| crystal | space group | case | measured | functional | result |
|---|---|---|---|---|---|
| Cu5Sc | F-43m | - | - | r²SCAN-L | E_f -0.2 eV per atom |
| Cd2Zn4Se4STe | P1 | - | - | MVS | calculated energy band gap 2.5 eV |
| MoP | P-6m2 | +2% biaxial strain in the (11-20) plane | unstrained MoP (P-6m2): band gap = 0 eV (a metal, no gap) | PBEsol | calculated energy band gap 0.0 eV |
| AlAs3In2 | Cm | - | - | r2SCAN | volume per atom 22 Å³ per atom |